Calculated properties

[strained cells' levels (r²SCAN, without spin-orbit coupling)] RbSn3Sb3 (Cmc2_1, No. 36): deformation potential Ξ of the conduction band = 1.8 eV
[DFT-r2SCAN] V3O4 (I4132): enthalpy of formation = -2.5 eV/atom
[r²SCAN+rVV10] 2H-MoSe2 (P6_3/mmc, No. 194): theoretical band gap = 1.0 eV [experiment: band gap = 1.08 eV (2H, 300 K, photocurrent spectroscopy)]
[DFT-PBEsol] HfTiN2 (I4_1/amd, No. 141): theoretical density = 10.10 g/cm^3, energy above the convex hull of competing phases = 40 meV atom⁻¹, DOS at the Fermi level = 0.38 per eV per atom
[r²SCAN, harmonic] Ta3W2B12 (R-3m, No. 166): lowest zone-centre optical mode frequency calculated with r2SCAN (negative if imaginary) = 135 cm⁻¹, highest optical phonon frequency at the Gamma point calculated with r2SCAN without LO/TO splitting = 912 cm⁻¹, lowest r2SCAN phonon frequency at zone-boundary points q = G/2 (negative if imaginary) = 86 cm⁻¹, largest-magnitude imaginary frequency in the r2SCAN phonon spectrum (shown as negative, 0 if none) = 0 cm⁻¹, maximum phonon frequency (r2SCAN) = 929 cm⁻¹, ⟨ωph⟩ (r2SCAN) = 505 cm⁻¹
[isotropic Eliashberg theory in r²SCAN] Ti2Nb2C3Cl2 (R3m, No. 160): isotropic Eliashberg Tc = 1.0 K
[r²SCAN+rVV10] DyScSe3 (Pnma): elastic shear modulus = 34 GPa, Young's modulus of elasticity = 88 GPa
[r²SCAN+rVV10] Rb7NbBi2Sb2 (Pmn2_1, No. 31): κL along the highest-κ direction at 300 K (r2SCAN, BTE) = 0.31 W m⁻¹ K⁻¹
[r²SCAN+U] BiVWO6 (Pna2_1, No. 33): K0 = 126 GPa
[Boltzmann equation in PET-OMat, on a structure that the potential relaxed and DFT didn't] BiMnHfO5 (Pbam), temperature: 300: relative weight of the Wigner coherence term in κ_lat at 300 K (BTE with an ML interatomic potential) = 44.50 %, four-phonon scattering rate normalized to the total rate for heat-carrying phonons at 300 K (BTE with MLP force constants) = 15.5 %, MLIP-BTE mean free path Λ50 at 50% thermal conductivity accumulation at 300 K = 1.6 nm, 300 K lattice thermal conductivity (LTC) along a from the Peierls–Boltzmann equation using a machine-learned potential = 1.10 W m⁻¹ K⁻¹, κph,b (300 K, MLIP + BTE) = 1.35 W m⁻¹ K⁻¹, κph ∥ c (300 K, BTE, ML potential) = 1.36 W m⁻¹ K⁻¹
[DFT-r2SCAN] TiSnO4 (Cmmm, No. 65): high-frequency dielectric constant = 5.24, frequency of the softest optical mode at the Brillouin-zone center = -113 cm⁻¹, highest optical phonon frequency for q → 0 including the nonanalytic term = 802 cm⁻¹
[Boltzmann equation in r²SCAN+rVV10] K2InGaSn4 (P2_12_12_1, No. 19): coherence fraction κC/(κP + κC) at 300 K from r2SCAN BTE calculations = 16.65 %, anisotropy factor κ_lat(max)/κ_lat(min) at T = 300 K from the BTE with the r2SCAN meta-GGA = 1.15, minimum over directions of the lattice thermal conductivity κl at 300 K from r2SCAN Boltzmann transport = 1.03 W m⁻¹ K⁻¹, r2SCAN Boltzmann-equation mean phonon linewidth relative to frequency at 300 K = 2.62 %, directionally averaged lattice thermal conductivity κL at 300 K from the r2SCAN phonon BTE = 1.10 W m⁻¹ K⁻¹
[DFT-r2SCAN] Hf4C3S (P6_3/mmc, No. 194): elastic shear modulus = 151 GPa, Young's modulus of elasticity = 365 GPa
[DFT-r2SCAN] AgSi2As3 (Cc, No. 9): total magnetic moment per atom = 0.0 μB/atom
[Boltzmann transport at a constant relaxation time (r²SCAN's bands fitted to HSE06's, with spin-orbit coupling)] K2Sb4S7 (C2/c, No. 15): maximum n-type power factor at 600 K (τ = 10 fs) = 19.1 μW/(cm K²), best-axis power factor S²σ at optimal electron doping at 600 K for a relaxation time of 10 fs = 37.9 μW/(cm K²), maximum p-type power factor at 600 K (τ = 10 fs) = 13.8 μW/(cm K²), peak thermoelectric power factor (PF) for holes along the most favourable axis at 600 K with a constant relaxation time of 10 fs = 20.4 μW/(cm K²), conductivity mass for n-type doping of 10²¹ cm⁻³ at 600 K = 0.89 m_e, CRTA Seebeck coefficient α at an n-type doping level of 10²¹ cm⁻³ and 600 K = -32 μV K⁻¹
[DFT-r2SCAN] Zr3BeB5 (Amm2, No. 38): enthalpy of formation = -0.9 eV/atom
[r²SCAN+U] Ni5Ti3O12 (R-3, No. 148) (remark: the magnetic order is undecided): largest local moment = 1.69 Bohr magnetons, saturation magnetization = 0.24 T, energy change from FM to the most stable non-FM ordering = -1 meV per magnetic atom
[a thermal average over PBEsol's bands (fitted to HSE06's)] NaInO2 (R-3m, No. 166), carriers: electrons: HSE06 conductivity effective mass of electrons = 0.315 m_e
[r²SCAN's bands with HSE06's correction to the gap (with spin-orbit coupling)] TaCu3Po4 (P-43m, No. 215), temperature: 900, carriers: electrons, doping: 19: theoretical band-gap energy (incl. SOC) = 1.16 eV
[DFT-r2SCAN] (103) ErScZr2Ru4 surface (P4/mmm, No. 123): surface energy per unit area = 2.3 J m⁻²
[DD-RSH-CAM with spin-orbit coupling] Sr3LaP3 (R3c, No. 161): theoretical band gap = 1.6 eV
[DFT-r2SCAN] beta-CuAlO2: enthalpy of formation = -2.1 eV/atom
[r²SCAN+U] Na6Cu3Ti2GeO12 (C2/m): theoretical density = 4.54 g/cm^3, energy above the convex hull of competing phases = 44 meV atom⁻¹
[DFT-HSE06] Y2WO6 (P2_12_12_1, No. 19): theoretical band gap = 5.0 eV